| Formula | Symmetry | System | experimental value | Functional | Remark | Result |
|---|---|---|---|---|---|---|
| RuNi intermetallic | R-3m, no. 166 | (0001)-plane biaxial strain: +0.75% | - | DFT-PBE | - | density of electronic states g(E) within roughly 0.2 eV on either side of the Fermi level 1.401 states/eV per atom; mean magnitude of the group velocity on the Fermi surface 3.558 10⁵ m/s; strain energy Es 2.240 meV per atom; ⟨σ∥⟩ (tension positive) 3.990 GPa |
| PbGeCSi | R3m, no. 160 | at 16 GPa | - | DFT (LDA) | - | density of electronic states g(E) within roughly 0.2 eV on either side of the Fermi level 0.311 states/eV per atom; mean magnitude of the group velocity on the Fermi surface 10.59 10⁵ m/s |
| Zr4CoAu intermetallic | I422, no. 97 | - | - | rev-vdW-DF2 | - | density of electronic states g(E) within roughly 0.2 eV on either side of the Fermi level 1.275 states/eV per atom |
| PbSiCSn | Pmm2, no. 25 | lattice fixed to that of GeSiCSn | - | DFT-PBEsol | - | density of electronic states g(E) within roughly 0.2 eV on either side of the Fermi level 0.256 states/eV per atom |
| NiAl2 | I4/mmm | +1% biaxial strain in the (001) plane, other dimensions held | - | RPBE | - | density of electronic states g(E) within roughly 0.2 eV on either side of the Fermi level 0.266 states/eV per atom; mean magnitude of the group velocity on the Fermi surface 8.115 10⁵ m/s; strain energy Es 2.731 meV per atom; ⟨σ∥⟩ (tension positive) 2.816 GPa |
| CoSn-type iron monostannide | - | - | ordered moment 1.85 μB (hexagonal kagome (CoSn type), for Fe, 100 K) | DFT-PBEsol | not the ground state | density of electronic states g(E) within roughly 0.2 eV on either side of the Fermi level 0.897 states/eV per atom; near-EF spin polarization -21.68 %; maximum spin magnetic moment on a single atom 1.705 μ_B |
| GeSi3C6 | Cm | +2% biaxial strain in the (001) plane | - | GFN1-xTB (tight binding) | doubtful: it relaxed to a cell whose proportions differ from the given one's by over 8% | density of electronic states g(E) within roughly 0.2 eV on either side of the Fermi level 0.327 states/eV per atom; strain energy Es 5.668 meV per atom; ⟨σ∥⟩ (tension positive) 4.523 GPa |
| HfZrNbN3 | I4mm | - | - | DFT-r2SCAN | doubtful: the average over energy may be far from the value at the Fermi level itself, and can even change the other way | density of electronic states g(E) within roughly 0.2 eV on either side of the Fermi level 0.311 states/eV per atom |
| FePtAuNi intermetallic | Pmmm, no. 47 | lattice fixed to that of FePtPdNi | - | DFT-PBE | - | density of electronic states g(E) within roughly 0.2 eV on either side of the Fermi level 0.985 states/eV per atom; mean magnitude of the group velocity on the Fermi surface 2.678 10⁵ m/s; near-EF spin polarization -68.65 %; maximum spin magnetic moment on a single atom 3.090 μ_B |
| Ti6InAlC2 (titanium indium aluminum carbide) | P4/mmm, no. 123 | applied [001]–[100] shear of +6.75% | - | DFT-PBE | - | density of electronic states g(E) within roughly 0.2 eV on either side of the Fermi level 0.690 states/eV per atom; strain energy Es 17.86 meV per atom; shear stress τ 5.526 GPa |
| L12 Co3Pt | - | at 20 GPa | - | DFT-r2SCAN | - | density of electronic states g(E) within roughly 0.2 eV on either side of the Fermi level 0.841 states/eV per atom; mean magnitude of the group velocity on the Fermi surface 3.710 10⁵ m/s; near-EF spin polarization -69.49 %; maximum spin magnetic moment on a single atom 2.014 μ_B |
| rock-salt SnSb | Fm-3m | - | - | DFT-r2SCAN | - | density of electronic states g(E) within roughly 0.2 eV on either side of the Fermi level 0.385 states/eV per atom; mean magnitude of the group velocity on the Fermi surface 14.47 10⁵ m/s; VRH shear modulus G 31.17 GPa; Hill-averaged Young's modulus 79.24 GPa; elastic stiffness c11 132.8 GPa; elastic stiffness c12 20.08 GPa |
| Pt3Fe intermetallic | Cmmm, no. 65 | - | Pt3Fe (phase not stated): ordered moment 3.3 μB (for Fe) | LDA (VWN) | - | density of electronic states g(E) within roughly 0.2 eV on either side of the Fermi level 1.026 states/eV per atom; mean magnitude of the group velocity on the Fermi surface 3.718 10⁵ m/s; near-EF spin polarization -33.86 %; maximum spin magnetic moment on a single atom 3.068 μ_B |
| Pt3Zn3Sn2 intermetallic | Pm, no. 6 | uniaxial strain ∥ [010]: +1.6%, transverse dimensions constant | - | DFT-PBE | - | density of electronic states g(E) within roughly 0.2 eV on either side of the Fermi level 0.424 states/eV per atom; strain energy Es 1.393 meV per atom; stress along the uniaxial loading direction (positive for tension) 1.552 GPa |
| copper antimony disulfide | R3m, no. 160 | at 8 GPa | - | TPSS | - | density of electronic states g(E) within roughly 0.2 eV on either side of the Fermi level 0.564 states/eV per atom; mean magnitude of the group velocity on the Fermi surface 5.053 10⁵ m/s |
| Zr2CSn MAX phase | - | uniaxial strain ∥ [11-20]: +1.6%, transverse dimensions constant | - | DFT-PBE | - | density of electronic states g(E) within roughly 0.2 eV on either side of the Fermi level 0.409 states/eV per atom; strain energy Es 2.972 meV per atom; stress along the uniaxial loading direction (positive for tension) 3.421 GPa |